Calculated properties

HSE run on AsTe3 (P-3) finished: calculated minimum direct band gap = 0.43 eV, calculated band gap including spin-orbit coupling = 0.05 eV
r²SCAN run on Li6O2Te (Fd-3m), (311) face finished: specific surface energy = 0.65 J/m²
r²SCAN run on MoWMg2N4 (Pmmn), (010) face finished: specific surface energy = 2.66 J/m²
r²SCAN run on Hf3GaY2N3 (Cmcm) finished: K_0 = 164 GPa
r²SCAN run on AuCu4Th (F-43m), (311) face finished: specific surface energy = 1.61 J/m²
r2SCANh run on Sr16Bi7PtSc7SnO48 (P-1) finished: magnetic moment per atom = 0.00 Bohr magnetons per atom
r2SCAN+rVV10 run on SiB5CP5 (P3m1), (10-11) face (remark: may be polar) finished: specific surface energy = 2.45 J/m²
r²SCAN run on MnHfSi (Pnma) finished: magnetic moment per atom = 0.00 Bohr magnetons per atom
r2SCAN+U+rVV10 run on CrLiF6 (Pna21), (111) face (remark: perhaps lowered by a distortion) finished: specific surface energy = 0.20 J/m²
HSE06+D3 run on Hg2(SO4)F2 (C2/c) finished: calculated minimum direct band gap = 2.84 eV, calculated band gap including spin-orbit coupling = 2.65 eV, density = 8.08 g cm⁻³, formation energy with respect to competing phases = -1 meV per atom
r2SCAN+rVV10 run on Nb5InTe3 (Cm), (20-1) face finished: specific surface energy = 0.86 J/m²
r²SCAN run on TaTi2C2N (P63/mmc) finished: calculated band-gap energy = 0.00 eV
PET-MAD, on structures that it relaxed and DFT didn't run on Ga2NiLa (Cmcm), (131) face (remark: on (131), nearest to Ni) finished: co-adsorption energy of neighbouring CH4 fragments from a machine-learning interatomic potential at its own optimised geometries = -0.30 eV
r²SCAN run on NbZn2Cd2Li3S8 (P-4), (111) face finished: specific surface energy = 0.47 J/m²
r2SCAN+rVV10 run on GaInSb2 (I-42d), (116) face finished: specific surface energy = 0.68 J/m²
RPBE run on Ti3SiO (Cmcm), (130) face finished: DFT-RPBE adsorption energy E_ads of H = -1.10 eV
DD-RSH-CAM with spin-orbit coupling run on GaBe2CuTe4 (I-4) finished: calculated difference between the lowest direct and fundamental band gaps (E_dir − E_g) in DD-RSH-CAM = 0.25 eV
r²SCAN run on Zr6ZnN3 (P21/m) finished: density = 6.80 g cm⁻³, formation energy with respect to competing phases = 75 meV per atom, cohesive energy of the solid = 6.23 eV per atom, DOS at E_F = 0.44 per eV per atom
r2SCAN+rVV10 run on CdLi3AsSe (R-3m), (10-17) face finished: specific surface energy = 0.61 J/m²
r²SCAN run on Zn2GaO5B (Pbam) finished: average volume per atom = 9.5 A^3/atom
r2SCAN+rVV10 run on Li2H4TeO6 (P1), (100) face finished: specific surface energy = 0.50 J/m²
r²SCAN run on lithium manganese phosphate (Cmcm) finished: calculated band-gap energy = 3.53 eV
GGA-PBEsol run on Mo6NbSe8 (P1) finished: density = 7.18 g cm⁻³, DOS at E_F = 0.43 per eV per atom
r²SCAN run on Bi2Mo2Ta3 (I4/mmm) finished: K_0 = 76 GPa
r2SCAN+rVV10 run on VO2F·H2O (P21) finished: K_0 = 37 GPa
a learned potential, on a structure that the potential relaxed and DFT didn't run on ErNiSn (P63mc) finished: mean atomic volume of the structure optimised with a machine-learned potential and not with DFT = 19.88 A^3/atom, MLFF formation energy E_form of the MLFF-optimised structure without DFT re-optimisation = -0.723 eV per atom, MLIP energy above competing phases (MLIP-relaxed structure, no DFT relaxation) = 43 meV per atom; vs expt.: ErNiSn (Pnma): volume = 19.88 Å³/atom (diffraction)
HSE run on SnRbP (P63mc) finished: calculated minimum direct band gap = 1.20 eV, calculated band gap including spin-orbit coupling = 1.19 eV
r²SCAN run on Cd3Cu2Ge2S8 (P-4) finished: magnetic moment per atom = 0.00 Bohr magnetons per atom
r2SCAN0 run on cubic aluminium fluoride finished: calculated band-gap energy = 11.59 eV; vs expt.: AlF3 (R-3c): band gap = 11.0 eV (approximate value)
r²SCAN run on TiZrSi (I4/mmm) finished: magnetic moment per atom = 0.00 Bohr magnetons per atom
r2SCAN+rVV10 run on Al2CTe (I-42d) finished: magnetic moment per atom = 0.00 Bohr magnetons per atom
r²SCAN run on AlFe2Si (Fm-3m) (remark: the magnetic order is undecided) finished: maximum local magnetic moment = 0.20 μ_B, saturation magnetic polarisation J_s = 0.10 T, abs((N_↑ − N_↓)/(N_↑ + N_↓)) at E_F = 54 %, energy by which FM order is favored over the best competing order = 3 meV per magnetic atom